{"formula": "HfSiO4", "sg": "Cmmm", "xc": "TASK", "calculated band gap [eV]": 3.35, "experiment": "HfSiO4 (amorphous): band gap = 6.0 eV"}
{"formula": "Hf3ZrO8", "sg": "P-42m", "case": "+2% biaxial strain in the (001) plane, other dimensions held", "xc": "PBEsol", "calculated band gap [eV]": 4.01}
{"formula": "K2AgVS4", "sg": "Fddd", "case": "on the lattice of K2AgVSe4", "xc": "PBEsol", "calculated band gap [eV]": 1.24}
{"formula": "SrBaHf2O6", "sg": "P4/mmm", "xc": "HSE06@PBE", "calculated band gap [eV]": 5.40}
{"formula": "orthorhombic InS", "sg": "Pnnm", "xc": "GW (G0W0@PBE)", "calculated band gap [eV]": 1.55, "experiment": "band gap = 1.9 eV (single crystal, 300 K, optical measurements)"}
{"formula": "Cd4Hg2SSe5", "sg": "P3m1", "case": "-0.8% biaxial strain in the (11-20) plane", "xc": "HSE06+D3(BJ)", "calculated band gap [eV]": 0.69}
{"formula": "AgIn", "sg": "C2/m", "case": "-1.5% biaxial strain in the (001) plane", "xc": "r2SCAN", "calculated band gap [eV]": 0.00}
{"formula": "In3GaSe4", "sg": "P3m1", "xc": "r2SCAN+D4", "calculated band gap [eV]": 0.73}
{"formula": "WMoO6", "sg": "P4mm", "case": "+1% biaxial strain in the (001) plane", "xc": "r2SCAN", "calculated band gap [eV]": 0.46}
{"formula": "PbBi2SnO6", "sg": "R3", "xc": "HSE06", "calculated band gap [eV]": 3.17}
{"formula": "MoN", "sg": "P63/mmc", "case": "-1.6% biaxial strain in the (10-10) plane", "xc": "r2SCAN", "calculated band gap [eV]": 0.00, "experiment": "unstrained MoN (phase not stated): band gap = 0 eV (a metal, no gap)"}
{"formula": "Al2PAs", "sg": "R3m", "case": "+3% biaxial strain in the (0001) plane, other dimensions held", "xc": "HSE06@PBE", "calculated band gap [eV]": 2.13}